Crystal, Space group, Case, Theory, Remark, Result, expt.
InTiP2, P4/mmm, -, rVV10, -, atomic volume 19.2 Å^3/atom, -
Fe2AsCl, -, "atomically thin sheet, +1.6% uniaxial strain along a shortest lattice vector, other dimensions held", PBEsol, doubtful, electron work function 5.28 eV, -
HgLiC12, P6/mmm, -, GFN1-xTB (tight binding), -, elastic stiffness constant C33 27.08 GPa; elastic stiffness constant C44 1.15 GPa; isotropic Poisson ratio (VRH) 0.253, -
CoAg3, Imm2, -, MACE-MPA-0 (machine-learned potential), -, B0 101 GPa, -
AlGaO3, R3c, -, PW91, -, hole effective mass (harmonic mean over directions) 1.477 mₑ, -
RbSO2F (rubidium fluorosulfite), P2_1/m, +1% biaxial strain in the (001) plane, PBEsol+D3, -, hole effective mass (harmonic mean over directions) 3.944 mₑ; strain energy per atom 0.701 meV per atom; mean in-plane stress σ∥ (positive = tensile) 0.627 GPa, -
β-tin(II) selenide, Cmcm, -2% uniaxial strain along [100], rev-vdW-DF2, -, atomic volume 26.6 Å^3/atom, unstrained SnSe (Fm-3m): volume 27.27 Å³/atom (diffraction)
Ga8Se5S3, P3m1, -, r²SCAN+D3(BJ)-ATM, doubtful: it includes the strain energy of another functional's geometry, ΔHf -0.73 eV atom⁻¹, -